DFT results

formula & space group & case & experiment & theory & remark & result \\
\hline
bcc iron & - & (001) surface plane, thickness t = 9.9 Å & work function 4.4 eV ((001) face, approximate value) & LDA & - & work function 4.3 eV \\
SnSeO4 & Pnma & - & - & GGA-PBEsol & - & energy of formation -0.9 eV/atom \\
MgSc$_2$S$_4$ (magnesium scandium sulfide) & Fd$\bar{3}$m, cubic & - & volume 21.43 Å³/atom (diffraction) & r²SCAN & - & volume 22 Å³/atom \\
LaRu3SiSb & P-6m2 & (11-20) surface, 11.5 Å film & - & optB88-vdW & - & work function 4.3 eV \\
ordered Mg$_{0.25}$Zn$_{0.75}$O & Pm$\bar{3}$m, cubic & - & - & GGA-PBEsol & doubtful: it includes the strain energy of another functional's geometry & energy of mixing from MgO and ZnO in the Fm-3m structure -7.324 meV/atom \\
Ta2NbC3 & I4/mmm & (001) surface, 6.7 Å film & - & GGA-PBEsol & - & surface energy 1.8 J/m2 \\
HfMoN$_2$ & P$\bar{6}$m2, hexagonal & zirconium at the hafnium position (Zr$_\text{Hf}$), doped with 11.1% zirconium & - & LDA & doubtful: differences from other cells or methods may come from unequal k-meshes, smearings or other settings & density of states within about 0.4 eV of the Fermi level 0.542 states/eV per atom \\
CdSiSeTe2 & R3m & - & - & rev-vdW-DF2 & - & density of states within about 0.2 eV of the Fermi level 0.403 states/eV per atom \\
wurtzite aluminum nitride & P6$_3$mc, hexagonal & - & volume 10.43 Å³/atom (diffraction) & GGA-PBEsol & - & volume 10 Å³/atom \\
MoPt2-type VPt2 & Immm & (010) surface, 5.7 Å film & - & GGA-PBE & - & work function 4.3 eV \\
CdZn$_2$S$_3$ & I$\bar{4}$m2, tetragonal & (100) surface plane, thickness t = 5.9 Å & - & LDA & - & ionization energy 5.9 eV \\
FeCo$_4$ & C2/m, monoclinic & (100) surface plane, thickness t = 7.1 Å & - & GGA-PBEsol & - & work function 4.7 eV \\
ordered In$_{0.2}$Al$_{0.8}$Sb & P1, triclinic & neutral vacant antimony site (Va$_\text{Sb}$) (site 3 of 5), 30-atom cell, chemical potentials of the pure elements & - & PBE+D3(BJ) & doubtful: it includes the strain energy of another functional's geometry & defect formation energy 2.8 eV \\
Nb & Im-3m & (001) surface, 9.9 Å film & Nb (Im-3m): mean surface energy 2.1 J/m² (high temperature, printed temperature unit doubtful) & EAM (force field) & - & surface energy 2.4 J/m2 \\
LaIrGe$_3$ & I4mm, tetragonal & (100) surface plane, thickness t = 8.8 Å & - & GGA-PBEsol & doubtful & density of states within about 0.2 eV of the Fermi level 0.449 states/eV per atom \\
SrSi2 & P4332 & (001) surface, 6.5 Å film & - & BLYP+D3(BJ) & - & work function 2.7 eV \\